Simulation summary

We ran GGA-PBE on wurtzite InAs [P63mc] (-1.5% biaxial strain in the (0001) plane) (remark: without LO-TO splitting) and found that its top zone-centre optical mode is 207 1/cm. Experiment gives InAs (P63mc) a highest zone-centre phonon of 217.2 cm⁻¹ (nanostructure, 78 K, Raman scattering).